CuGe$_2$P$_3$ (space group Imm2, no. 44) was studied in HSE06, where its calculated band gap equals 0.3 eV. Experimentally, CuGe2P3 (phase not stated) has a band gap of 0.9 eV (298 K). Within r²SCAN+rVV10, AlHf$_4$Se$_4$S$_4$ (space group F-43m, no. 216) is found to have a calculated band gap of 0.0 eV. CdZn3S4 (space group P-43m) was studied in r²SCAN, where its calculated band gap equals 2.3 eV. When Cd0.25Zn0.75S (alloy, P63mc) is measured, the band gap is 3.2 eV (film, optical absorption). Within r²SCAN+rVV10, Ru2NbIn (space group P4/mmm) is found to have a calculated band gap of 0.0 eV. Within r²SCAN, RbNaMgBr$_2$Cl$_2$ (space group Pmc2$_1$, no. 26) is found to have a calculated band gap of 4.7 eV. CaLu$_2$Mg$_2$Ti$_3$O$_{12}$ (space group I4$_1$/acd, no. 142) was studied in r²SCAN, where its calculated band gap equals 4.0 eV. Within DD-r²SCANH with spin-orbit coupling, magnesium indium tin phosphide (MgIn$_3$SnP$_5$) (space group P1, no. 1) is found to have a calculated band gap of 1.9 eV. Within r²SCANh, NaMg$_5$CdInO$_8$ (space group Immm, no. 71) is found to have a calculated band gap of 4.3 eV. Within HSE06, sodium indium molybdenum selenide (Na$_2$In$_2$Mo$_9$Se$_{11}$) (space group C2/c, no. 15) is found to have a calculated band gap of 1.3 eV. SiTeSe (space group C2/m, no. 12) was studied in r²SCAN+rVV10, where its calculated band gap equals 1.0 eV. Within r²SCAN, lutetium zirconium titanium nitride (Lu$_5$Zr$_2$TiN$_8$) (space group C2/m, no. 12) is found to have a calculated band gap of 0.0 eV. Li2PdSc4Si8O24 (space group P-1) was studied in r²SCAN, where its calculated band gap equals 1.9 eV.